DFT results

Calculations on trigonal ZrSeTe (P3m1, No. 156) with SevenNet-0 (machine-learned potential) (remark: doubtful: it includes the strain energy of another functional's geometry) yield a formation enthalpy of -1.09 eV per atom.
Calculations on the point defect Ag_Ti in rutile TiO2 (1 in every 16 substituted) with AM05 yield a net spin magnetisation per cell of 0.999 Bohr magnetons and a maximum spin magnetic moment on a single atom of 0.305 Bohr magnetons.
With PBE+D3(BJ), we obtain for the point defect I_Te (site 2 of 3) in trigonal ordered WSe1.25Te0.75 (P3m1, No. 156) (x_I = 11.1%) a lattice constant a of 3.351 Å, a lattice constant c of 26.31 Å and a relative variation of the volume per atom of -0.052 %.
With MS2, we obtain for the (110) surface of BC2N (P2221) (10.2 Å film) (remark: doubtful: it includes the strain energy of another functional's geometry) a surface energy per unit area of 3.44 J/m².
With PBE, we obtain for a (100)-oriented surface of monoclinic Zr2Ti2NbN5 (zirconium titanium niobium nitride) (C2/m, No. 12) (4.5-Å-thick slab) a surface energy per unit area of 2.39 J/m².
With PBE, we obtain for the point defect Se_As in tetragonal LiBeAs (lithium beryllium arsenide) (P4/nmm, No. 129) (1 in every 8 substituted) a lattice constant a of 3.776 Å, a lattice constant c of 6.212 Å, a ⟨dNN⟩ (dopant site, 4-fold coordination) of 2.470 Å and a relative variation of the volume per atom of 1.094 %.
With PBE, we obtain for Fe2P-type Pt2Ge (P-62m, No. 189) a mean atomic volume of 16.0 Å^3/atom.
Calculations on the alpha-PbF2(010) surface (Pnma, No. 62) (7.7-Å-thick slab) with r2SCAN yield an E_vac − E_CBM of 1.89 eV.
Calculations on the point defect Pb_Al in rhombohedral ordered Al0.5In1.5S3 (R3, No. 146) (1 in every 4 substituted) with PBEsol yield a lattice constant a of 6.497 Å, a lattice constant c of 17.46 Å, a ⟨dNN⟩ (dopant site, 6-fold coordination) of 2.726 Å and a relative variation of the volume per atom of 3.194 %.
Measurements on PbS0.5Se0.5 (alloy, Fm-3m) find a band gap of 0.33 eV (300 K). With LAK, we obtain for tetragonal ordered PbS0.5Se0.5 (P4/mmm, No. 123) a theoretical band gap of 0.78 eV.
Calculations on the orthorhombic B3N2As(100) surface (Imm2, No. 44) (4.3-Å-thick slab) with LDA yield an E_vac − E_CBM of 5.71 eV.
Calculations on the orthorhombic IrSbTe(100) surface (Pca21, No. 29) (12.8-Å-thick slab) with PBEsol yield a VBM depth below vacuum of 4.83 eV.
Calculations on Pd substituting for Li in ferroelectric LiTaO3 (R3c) (1 in 8) with PBEsol yield an energy of substitution of 5.49 eV.
With revPBE, we obtain for the trigonal Co-Rh-Al compound CoRhAl(11-20) surface (P3m1, No. 156) (6.7-Å-thick slab) (remark: doubtful: it includes the strain energy of another functional's geometry) a surface energy per unit area of 1.70 J/m².
Calculations on the point defect F_i^0 in tetragonal Mg4PbP2As2 (P4/mmm, No. 123) (36-atom supercell, elemental reference states) with r2SCAN yield an E_f of -2.74 eV.
Calculations on the point defect V_N^0 (site 8 of 12) in triclinic In4YGaAl6N12 (P1, No. 1) (24-atom supercell, elemental reference states) with r²SCAN+D3(BJ) yield an E_f of 5.33 eV.
Calculations on the point defect Ti_Sc (site 1 of 2) in monoclinic Sc2InAlN4 (scandium indium aluminum nitride) (P2/m, No. 10) (-0.5% biaxial strain in the (001) plane (indexed on the ordered cell), 1 in 8) with MACE-MPA-0 (machine-learned potential) yield an energy of substitution of 0.40 eV.
With PBE, we obtain for the point defect Zr_Ta in rhombohedral Li2TaNbO6 (lithium tantalum niobium oxide) (R3, No. 146) (1 in every 4 substituted) (remark: doubtful) a net spin magnetisation per cell of 0.999 Bohr magnetons and a maximum spin magnetic moment on a single atom of 0.059 Bohr magnetons.
With r2SCAN, we obtain for orthorhombic ordered Sn0.5Si0.5O2 (Cmmm, No. 65) a lattice constant a of 6.255 Å, a cell length b of 6.427 Å and a lattice constant c of 2.950 Å.
Calculations on the monoclinic In-Al compound InAl6(100) surface (C2/m, No. 12) (9.4-Å-thick slab) with PET-OMAD-S (machine-learned potential) yield a surface energy per unit area of 0.86 J/m².
Calculations on the (100) surface of AlGaN2 (P-4m2) (4.7 Å film) with r²SCAN+D3(BJ) yield a VBM depth below vacuum of 5.50 eV.
With PBE+D3(BJ), we obtain for the tetragonal ordered AgI0.5Br0.5(100) surface (P4/nmm, No. 129) (6.4-Å-thick slab) an E_vac − E_CBM of 4.85 eV.
Calculations on the point defect V_As^0 (site 3 of 4) in trigonal Ge3As4 (P31c, No. 159) (28-atom cell, Ge-rich growth conditions) with MACE-MPA-0 (machine-learned potential) yield an E_f of 0.74 eV.
Calculations on the point defect V_Si^0 in tetragonal ordered Sn0.5Si0.5S2 (P-4m2, No. 115) (24 atoms/cell) with rVV10 (remark: doubtful: the moment doesn't fit the electron count, so bands are partly filled on this k-mesh) yield a net spin magnetisation per cell of 3.028 Bohr magnetons and a maximum spin magnetic moment on a single atom of 0.345 Bohr magnetons.
With r2SCAN, we obtain for rhombohedral Co3PdGeSi3 (R3, No. 146) a formation enthalpy of -0.28 eV per atom.
With LDA+U, we obtain for orthorhombic BaSrCoMnO5 (Pmmm, No. 47) an electronic DOS in a window of about ±0.4 eV centered on the Fermi energy of 0.143 states/eV per atom, a near-EF spin polarization of 33.36 % and a maximum spin magnetic moment on a single atom of 3.557 Bohr magnetons.
Calculations on the point defect V_Zn^0 (site 2 of 2) in trigonal MgZn2S3 (magnesium zinc sulfide) (P3m1, No. 156) (24-atom supercell, elemental reference states) with PBEsol yield an E_f of 4.32 eV.
With r2SCAN, we obtain for the (100) surface of SrPd2As2 (I4/mmm) (8.7 Å film) a mean distance to the closest neighbouring atom of 2.612 Å, a slab thickness d between the centres of the outermost atoms of 7.009 Å and a closest atom–atom distance of 2.468 Å.
Calculations on the point defect I_Se (next to 2 Mo and 1 W) in orthorhombic ordered W0.5Mo0.5Se2 (Pmma, No. 51) (1 in every 16 substituted) with PBE+D3(BJ) yield an energy of substitution of 1.46 eV.
Calculations on Pt6CoIrSi8 (Cm) with PBEsol yield a formation enthalpy of -0.75 eV per atom.
With PBE, we obtain for the monoclinic ScB2N3(100) surface (C2/m, No. 12) (15.9-Å-thick slab) a surface energy per unit area of 0.25 J/m².
Calculations on the trigonal W-Co-Al compound WCoAl(0001) surface (P3112, No. 151) (6.4-Å-thick slab) with r2SCAN (remark: doubtful: it includes the strain energy of another functional's geometry) yield a surface energy per unit area of 1.79 J/m².